Computed values

Experiment gives undoped ZnSnO3 (R-3) a band gap of 3.7 eV (powder, optical absorption). With HSE, we obtain for Ti$_{Sn}$ in ilmenite ZnSnO$_3$ (site fraction 1/8) a calculated max. energy gap near E$_F$ of 3.687 eV and a calculated E$_{gap}$ (HOMO-LUMO) of 3.687 eV.

With HSE, we obtain for Re$_{Ir}$ in NbIr intermetallic [P4/mmm, no. 123] (site fraction 1/16) an electronic DOS in a window of about ±0.4 eV centered on the Fermi energy of 0.692 states/eV per atom.

With GGA-PBEsol, we obtain for CoPS [Pca2$_1$, no. 29] a lowest optical-branch frequency at the BZ center (negative for an imaginary mode) of 203.0 cm^-1.

With GGA-PBEsol, we obtain for neutral B$_{i}$ in NiAuAgIn$_2$ intermetallic [P3m1, no. 156] (relative to the pure elements, supercell of 30 atoms) (remark: doubtful: the cells may differ in a second way, such as a distortion that only some of them made, so their differences needn't come from the stated change) an energy of formation of 0.9 eV.

With DFT-LDA, we obtain for Hf$_{Y}$ in yttrium scandium oxide Y$_2$Sc$_6$O [Fm$\bar{3}$m, no. 225] (site fraction 1/8) (remark: doubtful: it includes the strain energy of another functional's geometry) a substitution energy of -0.1 eV.

Calculations on neutral Sb$_{As}$ (site 1 of 3) in In$_6$P$_2$As$_3$Sb [P1, no. 1] (relative to the pure elements, supercell of 24 atoms) with PET-OMat-S+D3(BJ) (machine-learned potential) yield an energy of formation of 0.4 eV.

With r²SCAN, we obtain for the (010) face of cadmium tin selenide CdSn$_5$Se$_6$ [C2/m, no. 12] (d$_{slab}$ = 18.8 Å) an electron affinity of 4.3 eV.

Calculations on the (001) face of magnesium zirconium nitride MgZrN$_2$ [Pnma, no. 62] (d$_{slab}$ = 11.1 Å) with TM yield an electron affinity of 2.1 eV.

Calculations on La$_6$Te$_3$SeS$_2$ [C2/m, no. 12] with PET-MAD-S 1.6 (machine-learned potential) yield a ΔH$_f$ of -2.1 eV atom⁻¹.

Calculations on Cu substituting for Ru in SrRu2GeAs [I4mm] (1 in 10) with GGA-PBEsol yield a substitution energy of 0.6 eV.

Calculations on the cadmium mercury telluride Cd$_3$HgTe$_4$ [Pmm2, no. 25] with r²SCAN yield a length of lattice vector a of 4.641 Å, a length of lattice vector b of 9.277 Å and a c-axis length of 6.559 Å.

With DFT-LDA, we obtain for Cd$_{Tl}$ in potassium thallium indium oxide K$_2$TlInO$_4$ [P2/m, no. 10] (site fraction 1/6) a net spin magnetisation per cell of 1 μ_B and a maximum site-projected spin moment of 0.175 μ_B.

With r²SCAN, we obtain for the (100) surface of CaPtGe [Imm2] (10.8 Å film) an electronic DOS in a window of about ±0.2 eV centered on the Fermi energy of 0.383 states/eV per atom.

Calculations on the (11-20) surface of B4PAsSb2 [R3m] (8.7 Å film) with HISS yield a calculated smallest direct gap of 1.559 eV.

Calculations on neutral V$_{Hf}$ in yttrium hafnium germanide YHfGe [P4/nmm, no. 129] (24-atom supercell) with r2SCAN+SOC yield an electronic DOS in a window of about ±0.4 eV centered on the Fermi energy of 0.791 states/eV per atom.

Calculations on Ta$_{Hf}$ (next to 6 Te) in Hf$_2$ZrSeTe$_5$ [P3m1, no. 156] (site fraction 1/8) with r2SCAN+rVV10 yield an electronic DOS in a window of about ±0.4 eV centered on the Fermi energy of 0.254 states/eV per atom.

With HSE03, we obtain for TiMo$_4$S$_8$Se$_2$ [Cm, no. 8] an electronic DOS in a window of about ±0.4 eV centered on the Fermi energy of 0.234 states/eV per atom.

With HSE03, we obtain for the (0001) face of Co$_3$Al$_4$ intermetallic [R$\bar{3}$m, no. 166] (d$_{slab}$ = 19.2 Å) an electron work function of 4.4 eV.

Calculations on the (100) face of TaPd intermetallic [P4/nmm, no. 129] (d$_{slab}$ = 8.2 Å) with WC yield an electron work function of 3.8 eV.

With vdW-DF3-opt2, we obtain for neutral V$_{S}$ (site 4 of 4) in Cd$_5$ZnS$_4$Se$_2$ [P3m1, no. 156] (36-atom supercell) a calculated max. energy gap near E$_F$ of 0.622 eV and a calculated E$_{gap}$ (HOMO-LUMO) of 0.622 eV.

Calculations on a (100)-oriented film of Mn$_2$Pt$_5$Zn intermetallic (t$_{film}$ ≈ 8 Å, surface ∥ parent {110}_cubic, outermost Mn → Fe) with BEEF-vdW yield an electron work function of 5.0 eV.

With HSE, we obtain for Pd3PtCu2Al2 [Fmm2] a bulk modulus B of 171 GPa.

Experiment gives SrTiO3 (Pm-3m) a volume of 11.91 Å³/atom (diffraction). Calculations on cubic SrTiO3 [Pm-3m] with DFT-LDA yield a cell volume per atom of 12 Å3/atom.

Calculations on a 2D slab of In$_2$Ga$_2$Se$_3$Te with WC (remark: doubtful) yield an electron affinity of 4.5 eV.